First-principles data

Nb2FeCo3 in P63/mmc, no. 194 was studied in SCAN (remark: doubtful: it includes the strain energy of another functional's geometry), where its formation energy from the elements equals -0.1 eV/atom.

Within MACE-MPA-0 (machine-learned potential), Sc2OSeTe in Cm (remark: doubtful: the cells may differ in a second way, such as a distortion that only some of them made, so their differences needn't come from the stated change) is found to have a formation energy from the elements of -2.0 eV/atom.

Within PBEsol, Ti3NO3 in R-3m is found to have a formation energy from the elements of -2.5 eV/atom.

KCrP2O7 in C2, no. 5 was studied in PBEsol, where its formation energy from the elements equals -2.3 eV/atom.

Within PBEsol, Ti3NiSi4 in Pm, no. 6 is found to have a formation energy from the elements of -0.6 eV/atom.

Within PBEsol, NbSiC2 in P3m1, no. 156 is found to have a formation energy from the elements of 0.0 eV/atom.

Within r2SCAN, CdZnO2 in Cmmm, no. 65 is found to have a formation energy from the elements of -1.4 eV/atom.

CaV9Rh in P63/mmc, no. 194 was studied in PBE, where its formation energy from the elements equals 0.3 eV/atom.

PtCoGeSi in Pm, no. 6 was studied in SevenNet-l3i5 (machine-learned potential), where its formation energy from the elements equals -0.5 eV/atom.

Within SevenNet-l3i5 (machine-learned potential), NiRhCo2 in P3m1, no. 156 is found to have a formation energy from the elements of 0.0 eV/atom.

Within PBE+U, LiCdFeF6 in P-31c, no. 163 is found to have a formation energy from the elements of -2.7 eV/atom.

Fe3GaO6 in R3, no. 146 was studied in PBEsol (remark: doubtful: it includes the strain energy of another functional's geometry), where its formation energy from the elements equals -1.4 eV/atom.

Within PBE, lead scandium niobate in Pmm2, no. 25 is found to have a formation energy from the elements of -2.3 eV/atom.

Within PET-OMAD-S (machine-learned potential), TiHfSiGe in Pmm2, no. 25 is found to have a formation energy from the elements of -0.5 eV/atom.

Within PBEsol, InGa3B2P6 in P3m1, no. 156 is found to have a formation energy from the elements of -0.1 eV/atom.

In the lab, HfTiO4 (orthorhombic alpha-PbO2 type, disordered, Pbcn) shows a formation enthalpy of -2034 kJ/mol, or -3.513 eV/atom (powder, 298 K, oxide-melt solution calorimetry with tabulated oxide enthalpies). hafnium titanate in Pc, no. 7 was studied in PBE, where its formation energy from the elements equals -3.3 eV/atom.

Within BLYP, AuGaSeTe in R3m, no. 160 is found to have a formation energy from the elements of -0.2 eV/atom.

Within PET-MAD-S 1.6 (machine-learned potential), PdCuSn8 in C222 is found to have a formation energy from the elements of 0.0 eV/atom.

Within PBEsol, Nb2MoVS8 in Pm is found to have a formation energy from the elements of -0.8 eV/atom.

Within PBE, LiCo7O8 in R-3m, no. 166 is found to have a formation energy from the elements of -0.8 eV/atom.

Within SevenNet-l3i5+D3(BJ) (machine-learned potential), ScInN2 in P4/mmm is found to have a formation energy from the elements of -0.9 eV/atom.

HfWO5 in Pmc21, no. 26 was studied in r2SCAN+rVV10 (remark: doubtful: it includes the strain energy of another functional's geometry), where its formation energy from the elements equals -2.7 eV/atom.

PtAuNi2Si4 in Pm, no. 6 was studied in r2SCAN (remark: doubtful: it includes the strain energy of another functional's geometry), where its formation energy from the elements equals -0.3 eV/atom.

Within r2SCAN, Ti3VC2N2 in R-3m, no. 166 (remark: doubtful: it includes the strain energy of another functional's geometry) is found to have a formation energy from the elements of -1.4 eV/atom.

Ga4Sb3As in P-43m was studied in MACE-MPA-0 (machine-learned potential), where its formation energy from the elements equals -0.2 eV/atom.

Sn3GeS4Se4 in P-3m1, no. 164 was studied in rev-vdW-DF2, where its formation energy from the elements equals -0.3 eV/atom.

AgCuIn2 in P3m1, no. 156 was studied in r2SCAN (remark: doubtful: it includes the strain energy of another functional's geometry), where its formation energy from the elements equals 0.2 eV/atom.

When PdAl (phase not stated) is measured, the formation enthalpy is -185 kJ/mol. B2 PdAl was studied in LDA, where its formation energy from the elements equals -0.9 eV/atom.

Within r2SCAN+rVV10, Sc2Ge2Te5 in P-3m1, no. 164 is found to have a formation energy from the elements of -0.8 eV/atom.

In4S3Te3 in R3m, no. 160 was studied in PBE+D3(BJ), where its formation energy from the elements equals -0.4 eV/atom.

β-NaFeO2-type magnesium silicon nitride was studied in PBE+D3 (remark: doubtful: it includes the strain energy of another functional's geometry), where its formation energy from the elements equals -1.3 eV/atom.

Within PET-OMat-S (machine-learned potential), PtNiGe2 in P21/m is found to have a formation energy from the elements of -0.4 eV/atom.